Computed values

BaLaMn2S5 [P4/mmm], +1.5% biaxial strain in the (001) plane
functional: HSE12s
maximum spin magnetic moment on a single atom: 4.318 Bohr magnetons

Bi3RuFe2O9 [C2/m]
functional: HSE
maximum spin magnetic moment on a single atom: 4.197 Bohr magnetons

cubic CoO [Fm-3m], -0.8% biaxial strain in the (110) plane
functional: HSE
remark: not the ground state
maximum spin magnetic moment on a single atom: 2.723 Bohr magnetons
experiment: unstrained CoO (Fm-3m): ordered moment 3.8 μB (for Co, bulk)

Mg2MnCdSeTe3 [Pm]
functional: PBEsol+SOC
remark: not the ground state
maximum spin magnetic moment on a single atom: 4.276 Bohr magnetons
highest atom-resolved orbital moment m_L in absolute value: 0.022 Bohr magnetons

InMnGaCl6 [P312], spins alternating (10-10) planes
functional: GGA-PBEsol
maximum spin magnetic moment on a single atom: 4.275 Bohr magnetons
energy relative to the FM-initialized state: -2.74 meV per Mn atom

GdSH [P4/nmm], at 4 GPa
functional: GGA-PBEsol
maximum spin magnetic moment on a single atom: 6.783 Bohr magnetons

CuCrO2 [P63/mmc], spins parallel
functional: PBEsol+SOC
maximum spin magnetic moment on a single atom: 2.816 Bohr magnetons
highest atom-resolved orbital moment m_L in absolute value: 0.030 Bohr magnetons
experiment: CuCrO2 (R-3m): ordered moment 2.8 μB (for Cr, give or take 0.2, the largest moment of an elliptical helix, at 5 K, by neutron diffraction, on a single crystal)

Ag2FeCuP2O8 [P-4], +3% uniaxial strain along [001], other dimensions held
functional: r²SCAN+rVV10
maximum spin magnetic moment on a single atom: 3.637 Bohr magnetons

BaV3O8 [P21/m]
functional: BEEF-vdW
maximum spin magnetic moment on a single atom: 0.790 Bohr magnetons

VTiTaO6 [P42nm]
functional: GGA-PBEsol
maximum spin magnetic moment on a single atom: 1.568 Bohr magnetons

HoLa2O4Cl [P4/mmm]
functional: SCAN+rVV10
maximum spin magnetic moment on a single atom: 3.950 Bohr magnetons

Cu2CoSnS4 [Fmm2]
functional: r²SCAN
maximum spin magnetic moment on a single atom: 2.190 Bohr magnetons

Ca2MnSbO6 [C2/m]
functional: r²SCANh
remark: not the ground state
maximum spin magnetic moment on a single atom: 3.479 Bohr magnetons

Na2MnF6 [P-31m], spins ferromagnetic
functional: r²SCAN
maximum spin magnetic moment on a single atom: 2.575 Bohr magnetons

PuF3 [P63/mmc], +0.8% uniaxial strain along [11-20]
functional: GGA-PBEsol
maximum spin magnetic moment on a single atom: 4.410 Bohr magnetons
energy difference ΔE with respect to the unstrained lattice: 0.327 meV/atom
σ (uniaxial, tension positive): 0.950 GPa

ilmenite NiTiO3, -1% uniaxial strain along [0001]
functional: vdW-DF2
maximum spin magnetic moment on a single atom: 1.530 Bohr magnetons
experiment: unstrained NiTiO3 (trigonal, R-3): ordered moment 2.2 μB (for Ni, 4.2 K)

BiCrCl6 [C2], spins 120° spiral
functional: r²SCAN+rVV10
maximum spin magnetic moment on a single atom: 2.686 Bohr magnetons
ΔE relative to the FM-initialised state: -1.596 meV per Cr atom

MgNi2O4 [I41/a], spins alternating (110) planes
functional: GGA-PBEsol
maximum spin magnetic moment on a single atom: 0.716 Bohr magnetons
energy with respect to the ferromagnetically initialized state: 17.86 meV per Ni atom

Na2AlNiO4 [P2/m]
functional: HSE
remark: not the ground state
maximum spin magnetic moment on a single atom: 0.891 Bohr magnetons

LiLa2RuO6 [C2/m], -1.2% biaxial strain in the (001) plane
functional: GGA-PBEsol
maximum spin magnetic moment on a single atom: 1.428 Bohr magnetons
energy difference ΔE with respect to the unstrained lattice: 2.545 meV/atom
mean in-plane stress σ_∥ (positive = tensile): -2.787 GPa
experiment: unstrained LiLa2RuO6 (P21/c): ordered moment 2.2 μB (for Ru, give or take 0.2, by neutron diffraction)

NaMoIn2F6 [I4/mmm]
functional: GGA-PBEsol
maximum spin magnetic moment on a single atom: 2.417 Bohr magnetons

OsCuC5N6O [I4mm]
functional: LAK
maximum spin magnetic moment on a single atom: 0.740 Bohr magnetons

Pb3NiO4 [R-3c]
functional: HSEsol
maximum spin magnetic moment on a single atom: 1.495 Bohr magnetons

Na2SrMnP2O8 [P-3m1], on the lattice of Na2BaMnP2O8
functional: revTPSS
maximum spin magnetic moment on a single atom: 4.500 Bohr magnetons

K2NiPbO4 [P2/m]
functional: GGA-PBEsol
maximum spin magnetic moment on a single atom: 1.547 Bohr magnetons

MoSbF6 [P-3]
functional: HSE
remark: not the ground state
maximum spin magnetic moment on a single atom: 2.618 Bohr magnetons

ZnCoS2 [P-4m2]
functional: HSE12s
maximum spin magnetic moment on a single atom: 2.636 Bohr magnetons

Rh2Ni3 [Immm], +1.5% biaxial strain in the (001) plane, other dimensions held
functional: GGA-PBEsol
remark: doubtful
maximum spin magnetic moment on a single atom: 0.539 Bohr magnetons
energy difference ΔE with respect to the unstrained lattice: 8.063 meV/atom

CaGdIrPt [Amm2]
functional: GGA-PBEsol
maximum spin magnetic moment on a single atom: 6.792 Bohr magnetons

GdCuF6 [R-3m], on the lattice of LaCuF6
functional: r²SCAN0
maximum spin magnetic moment on a single atom: 6.806 Bohr magnetons

MoInO4 [Cmmm]
functional: HSE
maximum spin magnetic moment on a single atom: 0.916 Bohr magnetons

Rb2AgRuF6 [Fm-3m], on the lattice of Rb2KRuF6
functional: HSE
maximum spin magnetic moment on a single atom: 0.876 Bohr magnetons